First-principles data

Calculations on In6Hf10N [P-31m, #162] with PET-OMat-S (machine-learned potential) yield an incompressibility of 101 GPa.

With PET-OMat-S (machine-learned potential), we obtain for Zn2CdBe2Se5 [I-4m2, #119] an incompressibility of 59 GPa.

Calculations on Ru6AgCo [P2/m, #10] with PBEsol yield an incompressibility of 276 GPa.

Calculations on YRh3B2 [P6/mmm] with r2SCAN yield an incompressibility of 224 GPa.

With MACE-MPA-0 (machine-learned potential), we obtain for rubidium cadmium chloride (RbCdCl3) [Pm-3m, #221] (on the lattice of RbMnCl3) an incompressibility of 51 GPa.

With r2SCAN, we obtain for RhRuZrMg [P-42m, #111] an incompressibility of 159 GPa.

Calculations on NpCs2Br6 [Fm-3m, #225] with PBEsol (remark: not the ground state) yield an incompressibility of 10 GPa.

With SevenNet-0 (machine-learned potential), we obtain for ZnCe3N [P4/mmm, #123] (on the lattice of La3ZnN) an incompressibility of 27 GPa.

Calculations on CuCa3N2O [P4/mmm, #123] with SevenNet-l3i5 (machine-learned potential) yield an incompressibility of 77 GPa.

With rVV10, we obtain for SiO2 [P-3m1] an incompressibility of 91 GPa. Measurements on SiO2 (rutile type, P42/mnm) find a bulk modulus of 313 GPa (single crystal, single-crystal XRD compression).

With PET-MAD-S 1.6+D3(BJ) (machine-learned potential), we obtain for C10H8BF2N2 [P-1, #2] an incompressibility of 10 GPa.

With MACE-MPA-0+D3(BJ) (machine-learned potential), we obtain for Li2Mg2Ca3P4 [P-3m1, #164] an incompressibility of 61 GPa.

Calculations on FeTaSc2 [Imm2, #44] with r2SCAN yield an incompressibility of 109 GPa.

Calculations on ordered ZrS1.5Se0.5 [Fmm2, #42] with rVV10 yield an incompressibility of 93 GPa.

Calculations on VScMg2O6 [R3, #146] with SevenNet-l3i5 (machine-learned potential) yield an incompressibility of 134 GPa.

With PET-OMat-S (machine-learned potential), we obtain for AlTa2Zr3C2 [P3m1, #156] an incompressibility of 135 GPa.

With HSE06, we obtain for Hg3Ir2Sc3 [P-62m, #189] an incompressibility of 112 GPa.

Calculations on NpCs2Cl6 [Fm-3m, #225] with r2SCAN (remark: doubtful) yield an incompressibility of 11 GPa.

Calculations on Sn5Co2Lu4 [C2/m, #12] with MACE-MPA-0 (machine-learned potential) yield an incompressibility of 75 GPa.

With PBEsol, we obtain for Ni5USi3 [P4/mmm, #123] an incompressibility of 189 GPa.

With MACE-MPA-0 (machine-learned potential), we obtain for GaNi9Sc2 [P4/mmm, #123] an incompressibility of 157 GPa.

With MACE-MPA-0 (machine-learned potential), we obtain for CdYAsO [P4/nmm, #129] (on the lattice of YZnAsO) an incompressibility of 110 GPa.

Calculations on MoWNbS6 [P3m1, #156] with rVV10 yield an incompressibility of 58 GPa.

With PET-OMAD-S (machine-learned potential), we obtain for ordered Sr5N2Se0.5S1.5 [P1, #1] an incompressibility of 49 GPa.